DFT results

crystal & symmetry & system & experiment & functional & result \\
\hline
LaCuTe & P-6m2 & - & - & r²SCAN+rVV10 & heat of formation -0.91 eV/atom \\
CaSeO$_{4}$ & I4$_{1}$/amd & - & CaSeO4 (phase not stated): formation enthalpy = -1120 kJ/mol & r2SCAN & heat of formation -1.82 eV/atom \\
CaScAu$_{2}$Ga$_{2}$ & P$\bar{3}$m1 & at 8 gigapascals & - & r2SCAN & atomic volume 18.4 Å3/atom \\
1T-GeI$_{2}$ & - & +0.75% biaxial strain parallel to (0001) & unstrained GeI2 (P-6m2): volume = 32.94 Å³/atom (diffraction) & rVV10 & atomic volume 36.8 Å3/atom \\
Sn$_{3}$S$_{2}$Se$_{4}$ & P$\bar{3}$m1 & at the lattice parameters of Zr$_{3}$S$_{2}$Se$_{4}$ & - & LDA (VWN) & theoretical bandgap 0.46 eV \\
PtRuTiHfSb2 & Cc & - & - & r²SCAN+rVV10 & atomic volume 20.0 Å3/atom \\
CdSnSeTe & R-3m & - & - & rev-vdW-DF2 & atomic volume 28.5 Å3/atom \\
Sn$_{2}$Ge$_{2}$SSe$_{3}$ & Pm & - & - & r²SCAN+rVV10 & lattice parameter a 4.538 Å; lattice parameter b 3.916 Å; length of lattice vector c 11.17 Å; ρ 5.452 g/cm³; mean nearest-neighbor separation 2.608 Å; conventional unit cell angle β 90.31 degrees \\